Compound; Symmetry; System; Theory; Remark; Result; measured
Mo2SSe3; -; isolated sheet; DFT (LDA); doubtful; ionization potential 5.72 eV; -
monoclinic InGa3O6; Cm, No. 8; +1.5% [010] uniaxial strain; HSE06@PBE; -; theoretical band gap 3.22 eV; In0.5Ga1.5O3 (alloy, monoclinic beta-Ga2O3 type (dominant), C2/m): band gap = 4.55 eV (film)
Pb3SnSe2Te2; Pmmm; -; DFT-PBE; doubtful: it includes the strain energy of another functional's geometry; energy of formation -0.46 eV per atom; -
monoclinic Ga3AlO6; Cm, No. 8; under biaxial strain of -1.5% in the (001) plane; DFT (LDA); -; "energy relative to the unstrained cell 4.418 meV/atom; mean in-plane stress, positive in tension -4.682 GPa"; -
tetragonal HfVN2; P4/mmm, No. 123; moments aligned ferromagnetically; WC; -; "density of states within about 0.4 eV of the Fermi level 0.675 states/eV per atom; spin polarisation near the Fermi level 34.93 %"; -
monoclinic HfZrCN; Pm, No. 6; -1% [010] uniaxial strain; PET-OMat-S (machine-learned potential); -; volume 12.3 Å³ per atom; -
Cu3Sn; P63/mmc; -; CHGNet 0.3.0 (machine-learned potential); -; volume 14.5 Å³ per atom; Cu3Sn (Cmcm): volume = 14.29 Å³/atom (293 K, diffraction)
fluorite-type NiSi2; -; -4.5% [001] uniaxial strain; GFN1-xTB (tight binding); -; "energy relative to the unstrained cell 1.620 meV/atom; uniaxial stress, positive in tension -0.616 GPa"; -
orthorhombic Hg3SeTe2; Imm2, No. 44; lattice parameters set to Cd3SeTe2 values; PET-MAD-S 1.6 (machine-learned potential); -; "shear modulus (Hill average) 11.54 GPa; Young's modulus (Hill average) 31.84 GPa; Poisson's ratio (Hill average) 0.379; longitudinal speed of sound in a polycrystal 2.748 km/s; transverse speed of sound in a polycrystal 1.213 km/s; elastic Debye temperature 127.1 K"; -
CdZnTe2; R3m; -; DFT-PBE; -; energy of formation -0.44 eV per atom; -
Ta2SSe3; R3m; -3% biaxial strain in the (0001) plane; PBE+D3(BJ); -; "lattice constant a 6.588 Å; lattice constant c 18.80 Å; density 8.895 g/cm³; mean distance to the nearest neighbour 2.518 Å; shortest distance from S to its first shell of neighbours 2.446 Å; longest distance from S to its first shell of neighbours 2.448 Å"; -
Heusler Ru2HfSn; Fm-3m, No. 225; -; DFT-r2SCAN; -; "Poisson's ratio (Hill average) 0.266; longitudinal speed of sound in a polycrystal 5.513 km/s; transverse speed of sound in a polycrystal 3.115 km/s; elastic Debye temperature 406.2 K"; -
hexagonal AuMgPt4; P-6, No. 174; -; DFT-PBEsol; -; volume 15.4 Å³ per atom; -
La-123 (Ba2LaCu3O7); -; +1% [001] uniaxial strain; PET-OMAD-S (machine-learned potential); -; "energy relative to the unstrained cell 0.450 meV/atom; uniaxial stress, positive in tension 1.105 GPa"; -
Co5Ga2P; Pbam; -; DFT-PBE; -; volume 11.3 Å³ per atom; -
orthorhombic PdCoGe2; Pmm2, No. 25; -; DFT-PBEsol; -; net moment 0.06 μB per atom; -